DFT results

DFT-PBEsol gives S2Se2TaW (P3m1) a D(E) averaged from about 0.4 eV below to about 0.4 eV above EF of 0.354 states/eV per atom.

rVV10 gives 2H-S2Sn a maximum phonon frequency at Γ (simulation cell) of 313.4 1/cm.

mBJ gives a substitutional C impurity at the N site (C_N) (site 3 of 4) in InN2Y (Cmmm) (6.25% C-doped) a M_tot per cell of 1 μ_B and a highest spin magnetic moment among all atomic sites of 0.325 μ_B.

HSE06+D3(BJ) predicts that Al2SeS (R3m) has a calculated direct gap Eg,dir of 3.268 eV.

DFT-r2SCAN gives the (100) surface of LaCoSi (P4/nmm) (8.0 Å film) a surface energy per unit area of 1.26 J m⁻².

DFT (LDA) gives a free-standing 2D crystal of Ge2S5SbSc (P3m1) (thickness 1 layer) an average electron effective mass of 1.44 m₀.

PBE+D2 gives a free-standing 2D crystal of CuO a calculated bandgap energy of 0.00 eV.

DFT (LDA) gives the (110) surface of zinc-blende GaSb (F-43m) (4.3 Å film) an ionisation energy of 4.98 eV. Experiment gives it an ionisation energy of 4.76 eV (single crystal, (110) face, photoelectric threshold).

PW91 predicts that NiO (R-3m) has a calculated max. energy gap near EF of 0.994 eV and a calculated E_LUMO − E_HOMO of 0.994 eV. In experiments on it, the band gap is 3.5 eV (4 K, optical reflectivity).

optB88-vdW predicts that a (11-20) slab of AgAsBa (P6_3/mmc) (d_slab = 4.5 Å) has an ionisation energy of 3.58 eV.

DFT-PBEsol predicts that a (1 0 0) slab of alpha-O2Pb (d_slab = 10.1 Å) has a mean distance to the closest neighbouring atom of 2.121 Å, a vertical distance between the film's topmost and bottommost nuclei of 9.842 Å and a minimum interatomic distance of 2.081 Å.

HSE06@PBE predicts that a (1 0 0) slab of theta-Al2O3 (d_slab = 22.9 Å) has a calculated direct gap Eg,dir of 6.433 eV. Experimentally, bulk Al2O3 (hR10, R-3c) has a band gap of 8.7 eV (ceramic, >99% purity).

DFT-PBEsol gives a (1 1 0) slab of HK (Fm-3m) (d_slab = 7.9 Å) an electron affinity (EA) of 0.88 eV.

DFT-r2SCAN gives Pb substituting for Ta (site 2 of 2) in Hf2Ta2NbC5 (Cm) (1 in 6) a substitution energy of 7.76 eV.

DFT (LDA) gives the (10-10) surface of Sc2CO (R-3m) (5.6 Å film) (remark: doubtful: it includes the strain energy of another functional's geometry) a surface energy per unit area of 2.96 J m⁻².

DFT (LDA) predicts that a substitutional Ga impurity at the Ge site (Ga_Ge) (site 1 of 2) in Ge2N4Si (Cc) (1 in every 8 substituted) has a M_tot per cell of 1 μ_B and a highest spin magnetic moment among all atomic sites of 0.139 μ_B.